Computed values

compound & space group & system & measured & theory & calculated band gap E$_{g}$ [eV] \\
\hline
Mn2Co4SiGe & P4/mmm & - & - & r²SCAN-L & 0.0 \\
AgInP$_{2}$SeS$_{5}$ & P1 & - & - & HSE06+D3 & 2.2 \\
chalcopyrite AgGaSe$_{2}$ & I$\bar{4}$2d & +2.25% shear deformation between [001] and [110] & unstrained AgGaSe2 (chalcopyrite, I-42d): band gap 1.8 eV (298 K, direct) & DFT-HSE06 & 1.4 \\
GaAlSb$_{2}$ & P$\bar{4}$m2 & P$\bar{4}$m2 site ordering, fraction of unlike pairs = 22% & - & DFT-HSE06 & 1.3 \\
Hf$_{2}$ZrTiO$_{8}$ & Pm & - & - & DFT-PBEsol & 3.4 \\
r-BN & - & - & optical gap 5.95 eV (3-layer polytype, 8 K, micro-photoluminescence) & DFT-r2SCAN & 4.7 \\
C$_{2}$N$_{2}$ & Pbca & biaxial ε$_{∥}$ = +2%, (001) plane & - & r²SCAN+D3(BJ) & 4.8 \\
PdInF$_{6}$ & C2/m & - & - & DFT (LDA) & 0.0 \\
YScAu2Cd2 & P4/mmm & -1.5% biaxial strain in the (110) plane & - & vdW-DF3-opt1 & 0.0 \\
Ga$_{3}$Al$_{2}$N$_{4}$P & R3m & P = 9 GPa & - & DFT-r2SCAN & 0.0 \\
Zr$_{2}$NbGe$_{2}$ & P4/mbm & - & - & MS1 & 0.0 \\
Zr$_{5}$TaRu$_{8}$Ga$_{2}$ & P2/m & biaxial ε$_{∥}$ = +2.4%, (100) plane & - & DFT-HSE06 & 0.0 \\
CaLu$_{2}$O$_{4}$ & Fd$\bar{3}$m & - & - & CAM-B3LYP & 8.5 \\
ReAu$_{3}$Cu & C2/c & biaxial ε$_{∥}$ = -1%, (100) plane & - & N12 & 0.0 \\
SrPbSnO4 & Cmcm & on the lattice of SrCaSnO4 & - & DFT-PBEsol & 2.9 \\
TiPt$_{2}$S$_{5}$Se & Cm & +1.5% [100] uniaxial strain, lateral dimensions fixed & - & mBEEF & 0.9 \\
ZrCo$_{5}$ & F$\bar{4}$3m & - & - & HSEsol & 0.0 \\
Mg$_{2}$Au$_{3}$Ag$_{4}$ & C2/m & P = 5 GPa & - & DFT (LDA) & 0.0 \\
GeH$_{2}$Br$_{2}$ & C2/m & fixed GeH$_{2}$Cl$_{2}$ cell & - & DFT-HSE06 & 3.2 \\
Li$_{2}$Lu$_{2}$Pd$_{2}$SnSi & R3m & - & - & SCAN0 & 1.3 \\
Al2NP & R3m & at 4 GPa & - & TM & 0.0 \\
C$_{56}$H$_{62}$Si$_{2}$ & P$\bar{1}$ & - & - & DD-r²SCANH & 2.7 \\
Al$_{2}$Te$_{2}$S$_{3}$ & C2/m & fixed Ga$_{2}$Te$_{2}$S$_{3}$ cell & - & rev-vdW-DF2 & 0.8 \\
C$_{4}$H$_{8}$N$_{2}$S$_{2}$ & C2/c & P = 4 GPa & - & HSE06+D3 & 4.7 \\
VCd$_{12}$ & Im$\bar{3}$ & - & - & DFT (LDA) & 0.0 \\
Al$_{2}$B$_{3}$P$_{4}$As & R3m & biaxial ε$_{∥}$ = -1%, (0001) plane & - & WC & 0.2 \\
BaPbCoGe$_{2}$ & I4mm & - & - & DFT (LDA) & 0.0 \\
CaPb$_{3}$Ge$_{2}$O$_{8}$ & C2 & [010] axis strained uniaxially by -0.5% & - & DFT-r2SCAN & 3.4 \\
chalcopyrite AgAlS2 & I-42d & +3% shear strain between [110] and [001] & unstrained AgAlS2 (chalcopyrite, I-42d): band gap 3.13 eV & GW (G0W0 from PBEsol) & 3.0 \\
Sr$_{2}$Ca$_{2}$AsBiO & I4mm & biaxial ε$_{∥}$ = -1.5%, (110) plane & - & GLLB-SC & 2.1 \\
Hf$_{4}$Ag$_{3}$PdCu$_{4}$ & Pmm2 & - & - & DFT-HSE06 & 0.0 \\
MnFe$_{4}$Ni$_{3}$ & Pmm2 & - & - & TASK & 0.0 \\